First-principles data

- UPd2Si2 [I4/mmm]: HSE12 largest single-site spin moment (m_max) 2.545 μB; vs observed: ordered moment 2.3 μB (for U)
- RuCo3Si8 [Cmmm], at 4 GPa: LDA mean density of states in a window of roughly ±0.4 eV centred on E_F 0.401 states/eV per atom
- Zr₂CoSi₂ [Immm, No. 71]: r²SCAN mass density 6.254 g/cm³, ⟨d_NN⟩ 2.479 angstrom, unit-cell edge length a 3.671 angstrom, b-axis lattice constant 5.187 angstrom, c lattice constant 8.300 angstrom, mean distance d_avg of the 4 nearest atoms from the Co site 2.275 angstrom
- Fe₆GaCd [P4/mmm, No. 123]: GGA-PBEsol (remark: doubtful: the cell is unstable against strain in DFT) VRH shear modulus G 55.32 GPa, Hill Young's modulus E_H 149.5 GPa, elastic constant C11 194.8 GPa, elastic constant C12 160.8 GPa, elastic constant C13 156.8 GPa, elastic constant C33 178.1 GPa
- CaPbSn₂O₆ [P4/mmm, No. 123]: HSE06 calculated band-gap energy 3.27 eV
- La2NiSb [Pnma], +1% uniaxial strain along [001]: PBEsol+DMFT largest persistent d-electron local moment in the paramagnet 0.064 μB, max. d-shell μ_inst 1.024 μB, quasiparticle mass enhancement 1.090
- W₂MoSe₃STe₂ [P1, No. 1], Cm order with 42% unlike pairs: M06-SX calculated band-gap energy 1.49 eV
- AgGaSe₂O₈ [C2/m, No. 12], +2.4% uniaxial strain along [001]: TPSS calculated E_g^dir 1.728 eV
- Hf₂NbCo₉ [R3̄m, No. 166]: PET-OMat-S (machine-learned potential) VRH shear modulus G 79.91 GPa, Hill Young's modulus E_H 207.7 GPa, elastic constant C11 283.8 GPa, elastic constant C12 118.9 GPa, elastic constant C13 115.2 GPa, elastic constant C33 290.5 GPa
- cyclodecasulfur (S): PBEsol+D3 average electron effective mass 0.67 m_e
- LiLa₂AuO₂S₂ [P4̄m2, No. 115]: SevenNet-l3i5 (machine-learned potential) E_f -2.15 eV atom⁻¹
- MoPd₂ [Fmmm, No. 69], on the lattice of CrPd2: GGA-PBEsol ⟨d_NN⟩ 2.668 angstrom, mean distance d_avg of the 12 nearest atoms from the Mo site 2.679 angstrom
- Nb₇C₂N₅ [Immm, No. 71], +1% biaxial strain in the (010) plane: r²SCAN maximum first-shell N–neighbour separation r_max 2.301 angstrom, ε_⊥ (normal to the (010) plane) -0.525 %
- HfTaSiGe [P2₁/m, No. 11]: PET-OMat-S (machine-learned potential) frequency of the lowest Γ-point optical mode (negative values denote imaginary frequencies) 86.81 cm^-1
- PbCoS₂ [P4/nmm, No. 129]: WC calculated band-gap energy 0.00 eV
- Ti₂NbPt₃ [Amm2, No. 38]: GGA-PBEsol mass density 13.74 g/cm³, ⟨d_NN⟩ 2.693 angstrom, unit-cell edge length a 4.642 angstrom, b-axis lattice constant 2.757 angstrom, c lattice constant 14.62 angstrom, mean distance d_avg of the 12 nearest atoms from the Pt site 2.812 angstrom
- W₃MoCu₂Al₁₀ [P4/mmm, No. 123], +1% biaxial strain in the (001) plane: r²SCAN (remark: doubtful: the average over energy may be far from the value at the Fermi level itself, and can even change the other way) mean density of states in a window of roughly ±0.4 eV centred on E_F 0.128 states/eV per atom
- Ba₂BiTaO₆ [R3̄, No. 148], at 9 GPa: GGA-PBEsol low-frequency dielectric constant 46.8
- EuHCl [P4/nmm, No. 129], -0.5% uniaxial strain along [110]: PBE0 largest single-site spin moment (m_max) 6.813 μB
- Pb₄ZnS₄Se [R3m, No. 160]: r²SCAN V/N 31.8 Å³/atom
- Cu₂SnO₄ [C2/m, No. 12]: OFR2 mean density of states in a window of roughly ±0.2 eV centred on E_F 0.274 states/eV per atom, spin polarization near the Fermi level -99.93 %, largest single-site spin moment (m_max) 0.600 μB
- NiCuCl6 [R-3]: r²SCAN E_f -0.50 eV atom⁻¹
- LiCd₂GaTe₄ [I4̄2m, No. 121], on the lattice of LiCd2InTe4: PET-OMAD-S (machine-learned potential) bulk modulus K 26 GPa
- AuIn3Bi3 [Fmm2], on the lattice of CuIn3Bi3: r²SCAN mean density of states in a window of roughly ±0.2 eV centred on E_F 0.414 states/eV per atom
- In₃Sc₂N₅ [C2/m, No. 12], +3% uniaxial strain along [001], other dimensions held: AK13 calculated E_g^dir 1.950 eV
- Cr₂FeGaN [P4/mmm, No. 123]: HSE06 magnetic moment 1.59 μ_B/atom
- CIn₄Cl₆O [R3m, No. 160]: r2SCAN+rVV10 E_f -0.91 eV atom⁻¹
- hexagonal GdPdAl: LDA magnetic moment 2.47 μ_B/atom
- CaInAsSe [R3m, No. 160]: GGA-PBEsol E_f -0.86 eV atom⁻¹
- Ag₂CuSn [Fm3̄m, No. 225]: r2SCAN+rVV10 mean density of states in a window of roughly ±0.2 eV centred on E_F 0.219 states/eV per atom, average Fermi velocity 12.18 10⁵ m/s
- Hf₃Mn₂Ag [P4/mmm, No. 123]: HSEsol mean density of states in a window of roughly ±0.2 eV centred on E_F 0.372 states/eV per atom
- MnN₂Se₂ [C2/m, No. 12], spins 120° spiral: LDA (remark: doubtful) relative total energy (ferromagnetic start = 0) 5.809 meV per Mn atom